| formula | symmetry | case | method | remark | result | measured |
|---|---|---|---|---|---|---|
| Sr4Ca6Pd3Ir | P1 | - | HSE06 | doubtful: it includes the strain energy of another functional's geometry | enthalpy of formation -0.42 eV per atom | - |
| Sn3TiS2Se6 | - | Te atom occupying a S lattice site (next to 2 Sn and 1 Ti) in a sheet, doped with 25% tellurium | r2SCAN | doubtful | ionisation energy 6.09 eV | - |
| Ir4ZrHf3Ca2 | C222 | - | r2SCAN | - | density 11.13 g/cm³; mean NN distance 2.783 Å; lattice constant a 6.299 Å; lattice constant b 11.10 Å; c-axis lattice parameter 6.301 Å; average nearest-neighbor distance around Hf (CN = 4) 2.670 Å | - |
| Ni3CoNb2 | P6_3/mmc | (10-10) face, 4.1 Å thin film | HISS | doubtful | WF 3.92 eV | - |
| Mn3LiNaTe4 | Cm | - | rev-vdW-DF2 | doubtful: it includes the strain energy of another functional's geometry | energy of mixing ΔE_mix (reference states: Na2Mn3Te4 and Li2Mn3Te4, both in space group Cm) 0.963 meV per atom | - |
| Pd2SeS3 | P2_1 | Bi atom occupying a Se lattice site, site fraction 1/4 | r2SCAN+rVV10 | - | D(E) averaged from about 0.4 eV below to about 0.4 eV above EF 0.242 states/eV per atom | - |
| 6R-TaSe2 | R3m | S atom occupying a Se lattice site (site 2 of 4), site fraction 1/16 | r2SCAN+D3(BJ) | - | D(E) averaged from about 0.4 eV below to about 0.4 eV above EF 0.489 states/eV per atom | - |
| CuAuLu2 | Pmc2_1 | - | r2SCAN | - | average volume per atom 21.2 Å³/atom | - |
| monoclinic VLaO4 | - | - | TM | - | calculated largest energy gap near the Fermi level 3.839 eV; calculated HOMO-LUMO energy gap ΔEHL 3.839 eV | band gap 3.5 eV (monoclinic monazite, powder) |
| Ag2Au2La | I4/mmm | (101) face, 11.5 Å thin film | N12 | - | D(E) averaged from about 0.2 eV below to about 0.2 eV above EF 0.509 states/eV per atom | - |
| PtSnHfSe6 | - | neutral Se antisite on the Pt site in a sheet, 36 atoms/cell | PBEsol | - | E_vac − E_CBM 5.01 eV | - |
| Mo2V5Nb | I4/mmm | - | HSE12 | - | D(E) averaged from about 0.4 eV below to about 0.4 eV above EF 1.019 states/eV per atom | - |
| ZnCuPdLa | R3m | In atom occupying a Zn lattice site, site fraction 1/8 | OFR2 | - | D(E) averaged from about 0.4 eV below to about 0.4 eV above EF 0.594 states/eV per atom | - |
| Sr6Pt2Au | P-31m | - | PET-MAD-S 1.6 (machine-learned potential) | - | G_Hill 12.51 GPa; isotropic Young's modulus in the Voigt–Reuss–Hill (VRH) scheme 32.55 GPa; stiffness matrix element C11 43.84 GPa; stiffness matrix element C12 19.86 GPa; stiffness matrix element C13 19.45 GPa; stiffness matrix element C33 40.68 GPa | - |
| Mo2WNb | Immm | (100) face, 9.5 Å thin film | HSE06 | - | D(E) averaged from about 0.2 eV below to about 0.2 eV above EF 0.675 states/eV per atom | - |
| ZnSe | Pmmn | (010) surface, 18.4 Å film | WC | - | calculated Eg 1.42 eV | ZnSe (F-43m): band gap 2.7 eV (p-type) |